How well do first-principles methods describe Rb4SnO4 (P-1)?

Volume: calculated: WC 22.09 Å³/atom; HSE06 22.91 Å³/atom; MACE-MPA-0 (machine-learned potential) 23.89 Å³/atom; r2SCAN 22.58 Å³/atom; PBE 23.68 Å³/atom; r2SCANh 22.43 Å³/atom | measured: 22.45 Å³/atom (293 K, diffraction)